{"compound": "Nb₂RuPt₃", "space_group": "R3̄m, rhombohedral", "method": "PET-OMat-S (machine-learned potential)", "formation energy from the elements [eV/atom]": -0.24}
{"compound": "BaTaO3", "space_group": "Pm-3m", "method": "PBEsol", "formation energy from the elements [eV/atom]": -2.99}
{"compound": "Cu₂As₂SeS", "space_group": "P2₁/c, monoclinic", "system": "2:2 superlattice", "method": "AM05", "remark": "doubtful: it includes the strain energy of another functional's geometry", "formation energy from the elements [eV/atom]": -0.05}
{"compound": "Ag₂Ga", "space_group": "Cmcm, orthorhombic", "method": "r2SCAN+SOC", "remark": "doubtful: it includes the strain energy of another functional's geometry", "formation energy from the elements [eV/atom]": 0.01}
{"compound": "Zr2Ir4SnSi", "space_group": "Amm2", "system": "1 + 1 superlattice", "method": "MS2", "remark": "doubtful: it includes the strain energy of another functional's geometry", "formation energy from the elements [eV/atom]": -0.63}
{"compound": "TlInSn₂Bi₂", "space_group": "Pm, monoclinic", "system": "2:2 superlattice", "method": "PBEsol", "formation energy from the elements [eV/atom]": 0.03}
{"compound": "chalcopyrite CuBS₂", "method": "r²SCAN", "formation energy from the elements [eV/atom]": -0.46}
{"compound": "CaRu₂SiGe", "space_group": "I4mm, tetragonal", "method": "HSE06", "remark": "doubtful: it includes the strain energy of another functional's geometry", "formation energy from the elements [eV/atom]": -0.73}
{"compound": "PtAuAg₂", "space_group": "R3m, rhombohedral", "method": "PBEsol", "formation energy from the elements [eV/atom]": -0.02}
{"compound": "CaIrPtSi₂", "space_group": "P4/nmm, tetragonal", "method": "r²SCAN", "formation energy from the elements [eV/atom]": -1.03}
{"compound": "3R-MoS₂", "space_group": "R3m, rhombohedral", "method": "r2SCAN+D3(BJ)", "formation energy from the elements [eV/atom]": -1.07, "measured": "MoS2 (molybdenite, C7, P63/mmc): formation enthalpy -276.1 kJ/mol (298.15 K)"}
{"compound": "3R-MoSe₂", "space_group": "R3m, rhombohedral", "method": "r2SCAN+D3(BJ)", "formation energy from the elements [eV/atom]": -0.75, "measured": "MoSe2 (P63/mmc): formation enthalpy -234.2 kJ/mol (powder, 298.15 K, fluorine-combustion calorimetry)"}
{"compound": "TaMoRhCu5", "space_group": "Cm", "system": "2 + 2 superlattice", "method": "r²SCAN", "formation energy from the elements [eV/atom]": 0.14}
{"compound": "Ti3Pt", "space_group": "Pm-3n", "method": "r2SCAN+rVV10", "remark": "doubtful: it includes the strain energy of another functional's geometry", "formation energy from the elements [eV/atom]": -0.70}
{"compound": "alpha-AgGaO2", "space_group": "R-3m", "method": "RPA@r2SCAN", "formation energy from the elements [eV/atom]": -1.43}
{"compound": "Pb₄Cd₂Se₃S₃", "space_group": "Pmmn, orthorhombic", "system": "2:2 superlattice", "method": "PBEsol", "formation energy from the elements [eV/atom]": -0.51}